We ran PBE on SrSnTi2O6 (space group I-42m) and found that its cell volume per atom is 12 Å3/atom.

When ScAlP2 (space group P3m1) (at 1 GPa) is calculated with PET-OMat-S (machine-learned potential), the cell volume per atom is 23 Å3/atom.

When ordered Mg$_{0.5}$Hg$_{1.5}$GeSe$_{4}$ (space group No. 5) is calculated with PBE, the cell volume per atom is 28 Å3/atom.

When face-centered cubic Pd is calculated with PBE, the cell volume per atom is 15 Å3/atom. When it is measured, the volume is 14.75 Å³/atom (diffraction).

When ordered CdS$_{0.5}$Te$_{0.5}$ (space group No. 123) is calculated with PET-MAD-S 1.6 (machine-learned potential), the cell volume per atom is 24 Å3/atom.

When KMgSb (space group P4/nmm) is calculated with PET-OMat-S (machine-learned potential), the cell volume per atom is 33 Å3/atom. Experiment gives KMgSb (P4/nmm) a volume of 31.65 Å³/atom (diffraction).

We ran CHGNet 0.3.0 (machine-learned potential) on the zinc manganese selenide ZnMn$_{2}$Se$_{4}$ (space group No. 227) (-0.5% biaxial strain in the (001) plane) and found that its cell volume per atom is 22 Å3/atom.

We ran PET-OMAD-S (machine-learned potential) on wurtzite CdS (space group P63mc) and found that its cell volume per atom is 25 Å3/atom. When it is measured, the volume is 25.12 Å³/atom (diffraction).

We ran SevenNet-l3i5 (machine-learned potential) on MgY4ScOs2 (space group R-3m) and found that its cell volume per atom is 23 Å3/atom.

When the tin lanthanum niobium oxide Sn$_{2}$LaNbO$_{6}$ (space group No. 12) is calculated with MACE-MPA-0 (machine-learned potential), the cell volume per atom is 16 Å3/atom.

We ran Vashishta (force field) on SiO$_{2}$ (space group No. 180) (at 2 GPa) and found that its cell volume per atom is 13 Å3/atom. Experimentally, SiO2 (P6222) at ambient pressure has a volume of 13.23 Å³/atom (diffraction).

When ordered PbS$_{0.25}$Se$_{0.75}$ (space group No. 139) (+0.75% uniaxial strain along [001]) is calculated with PET-OMAD-S (machine-learned potential), the cell volume per atom is 28 Å3/atom.

When AuSbTe$_{2}$ (space group No. 166) is calculated with PBE, the cell volume per atom is 28 Å3/atom.

We ran PET-OMat-S (machine-learned potential) on Nb$_{2}$CN (space group No. 123) and found that its cell volume per atom is 11 Å3/atom.

When 10H-ZnS is calculated with r²SCAN, the cell volume per atom is 20 Å3/atom. Experiment gives it a volume of 19.76 Å³/atom (10-layer polytype, diffraction).

We ran PET-OMat-S (machine-learned potential) on antiperovskite Co$_{4}$N and found that its cell volume per atom is 10 Å3/atom.

When Sr$_{5}$Mn$_{2}$SbO$_{10}$ (space group No. 139) is calculated with PBE+U, the cell volume per atom is 15 Å3/atom.

We ran PBE on the indium scandium nitride InSc$_{2}$N$_{3}$ (space group No. 164) and found that its cell volume per atom is 12 Å3/atom.

We ran SevenNet-0 (machine-learned potential) on HfMnCo intermetallic (space group No. 74) (remark: not the ground state) and found that its cell volume per atom is 14 Å3/atom.

We ran PBE on Sr2HfNbO6 (space group P4/mmm) and found that its cell volume per atom is 14 Å3/atom.

We ran LDA on LaPtNiSi2 (space group I4mm) and found that its cell volume per atom is 17 Å3/atom.

We ran r²SCAN on Mo$_{2}$Ga$_{3}$ intermetallic (space group No. 83) and found that its cell volume per atom is 15 Å3/atom.

When TiSiO$_{4}$ (space group No. 216) is calculated with MACE-MPA-0 (machine-learned potential), the cell volume per atom is 21 Å3/atom.

When chalcopyrite MgGeAs$_{2}$ is calculated with WC, the cell volume per atom is 25 Å3/atom.

We ran PBE on Ca$_{3}$Cu$_{2}$O$_{4}$Cl$_{2}$ (space group No. 139) (-2.4% uniaxial strain along [001]) and found that its cell volume per atom is 15 Å3/atom.

When h-BN (space group P63/mmc) (at 6 GPa) is calculated with LDA, the cell volume per atom is 8 Å3/atom. Measurements on BN (P63/mmc) at ambient pressure find a volume of 9.04 Å³/atom (diffraction).

When Sn2Ge3Si3 (space group Cm) (+2.4% uniaxial strain along [100]) is calculated with PET-MAD-S 1.6 (machine-learned potential), the cell volume per atom is 25 Å3/atom.

We ran PBEsol on GaAlO3 (space group Pmn21) (-0.5% biaxial strain in the (001) plane) and found that its cell volume per atom is 14 Å3/atom.

When B$_{2}$SbP (space group No. 115) is calculated with PBEsol, the cell volume per atom is 14 Å3/atom.

We ran PBE on YNi4Al (space group P-6m2) (+1% biaxial strain in the (10-10) plane) and found that its cell volume per atom is 14 Å3/atom.

We ran LDA on inverse perovskite Ca$_{3}$SnO (+1.5% uniaxial strain along [001]) and found that its cell volume per atom is 21 Å3/atom. When unstrained Ca3SnO (Pm-3m) is measured, the volume is 22.59 Å³/atom (diffraction).

When VW$_{3}$ intermetallic (space group No. 65) (-0.5% biaxial strain in the (001) plane) is calculated with PBE, the cell volume per atom is 15 Å3/atom.